Fe1 Ni4 Zn3 (104) in P4/mmm, slab: large by learned potential, on a structure that it relaxed and DFT didn't → machine-learning force field (MLFF) adsorption energy ΔE_ads of H at a geometry relaxed only with the MLFF -0.609 eV, adsorption energy of CO predicted by a machine-learned interatomic potential on its own optimized structure, with no DFT optimization -1.36 eV, adsorption energy difference (H minus CO) from a machine-learning interatomic potential at its own optimized geometry without DFT reoptimization 0.76 eV
La6 N1 Pt2 (101) in P2_1/c by r2SCAN (remark: perhaps lowered by a distortion) → surface energy γ 0.81 J/m²
ordered MoTe0.5Se1.5 in P3m1 by HSE06+D3 → computed minimum vertical gap between the valence and conduction bands 1.60 eV, computed Eg (with SOC) 0.92 eV, mass density 7.78 g cm⁻³, energy above the lowest-energy combination of other phases 19 meV/atom; vs observed: MoTe0.5Se1.5 (alloy, P63/mmc): optical gap = 1.42 eV (1 layer, photoluminescence peak)
zinc blende aluminum antimonide (110) by r2SCAN → semilocal EA 3.54 eV, VBM depth below vacuum (semi-local functional) 5.04 eV; vs observed: electron affinity = 3.65 eV (single crystal, (110) face, photoelectric threshold minus gap), ionisation energy = 5.15 eV (single crystal, (110) face, photoelectric threshold)
Rb13Ir26Sb26O in I4/m, no spin by r2SCAN+rVV10 → mean atomic volume 25.6 A^3/atom
Bi2 La4 O9 in P1, Sn-for-Bi substitution by r2SCAN, against HSE06's band edges → donor ionization energy ΔED from the conduction band edge 1.22 eV, energy of the defect's acceptor level (E_VBM = 0) 2.38 eV, deepest defect level measured from the nearest band edge 1.22 eV
ordered ZnSe0.75S0.25 in I-42m by r2SCAN → formation enthalpy -0.88 eV per atom
Ga1 O6 Sc3 in Ia-3 by r2SCAN → mass density 4.37 g cm⁻³, energy above the lowest-energy combination of other phases 43 meV/atom, cohesive energy (E_coh) 6.55 eV per atom
K1 Sc1 Se4 in P4/nbm by r2SCAN+rVV10 → mass density 4.49 g cm⁻³, energy above the lowest-energy combination of other phases 29 meV/atom, cohesive energy (E_coh) 3.88 eV per atom
BeO in P42/mnm by HSE06 → computed minimum vertical gap between the valence and conduction bands 9.13 eV; vs observed: BeO (P63mc): band gap = 10.6 eV
C2 Ta1 V2 in R-3m, neutral C monovacancy, C-rich by r2SCAN → defect formation energy 1.47 eV
layered perovskite K2SrTa2O7 by r2SCAN → formation enthalpy -3.01 eV per atom
NiAs-type zirconium monotelluride by r2SCAN+rVV10 → B0 103 GPa
CaNi3AgB in P6/mmm by r2SCAN+rVV10 → formation enthalpy -0.30 eV per atom
Rh1 Si1 Y2 in Amm2 by r2SCAN → formation enthalpy -0.89 eV per atom
Ba1 Gd1 K1 Mo3 O12 (221) in C2 by r2SCAN → surface energy γ 0.55 J/m²
Fe5Ga3 in Cmmm by r2SCAN → magnetization M 1.63 μB/atom
Ga1 O7 Sb1 Y2 (010) in Imma by r2SCAN → surface energy γ 1.33 J/m²
Ge1 O6 V2 (010) in P-1 by r2SCAN → surface energy γ 0.53 J/m²
Au1 Ga2 Gd1 in Cmcm by r2SCAN → maximum magnetic moment on an individual atom 7.11 μB, μ0M 1.09 T, magnitude of the spin polarisation P at the Fermi energy 19 %, magnetic energy difference ΔE = E_other − EFM (lowest-energy other order) 8 meV per magnetic atom
Al4 Gd1 Mn1 (101) in Pmma by r2SCAN → vacuum work function 3.71 eV
TaO in Pm-3m, (310) surface by r2SCAN → vacuum work function 3.54 eV
stannite-type copper zinc germanium selenide by the study of doping limits (r2SCAN, against HSE06's band edges) → EC − EF at the n-type doping limit 0.294 eV, p-type pinning level E_pin − E_VBM 0.07 eV
Ge2 I6 Pb1 in R-3m, Si interstitial defect by the study of a defect in DD-RSH-CAM (with r2SCAN+rVV10's lattice and size correction) → DD-RSH-CAM donor ionization energy 1.16 eV, DD-RSH-CAM energy separation between the deepest defect level and the nearer of the VBM and CBM 1.16 eV
GaAlN2 in Pmc21, (010) surface by DD-RSH-CAM, as a correction to r2SCAN → E_vac − E_CBM (DD-RSH-CAM) 2.03 eV, IP (DD-RSH-CAM, most stable surface) 7.06 eV
Cu1 Hf5 Re4 in P4/mmm by r2SCAN → magnetization M 0.00 μB/atom
Al1 Cu2 In1 S3 Se1 in P1 by HSE06 → computed minimum vertical gap between the valence and conduction bands 1.93 eV, computed Eg (with SOC) 1.92 eV, mass density 4.42 g cm⁻³, energy above the lowest-energy combination of other phases 24 meV/atom
N4 Sc3 Ti1 in Cmmm by the RPA on formation and cohesion (on r2SCAN's orbitals) (remark: from hcp Ti) → RPA-calculated E_form -2.00 eV per atom
yttrium hafnate pyrochlore by G0W0 from r2SCAN (with r2SCAN's spin-orbit coupling added) → smallest vertical gap minus band gap by single-shot GW including spin-orbit effects 0.00 eV
Ca2 La1 O6 Ta1 in Pc by HSE06 → computed band-gap energy 5.76 eV
TaPt4 in I4/m, (301) surface by r2SCAN → vacuum work function 4.86 eV
V5Si3 in I4/mcm by r2SCAN → mean atomic volume 12.8 A^3/atom; vs observed: volume = 13.21 Å³/atom (diffraction)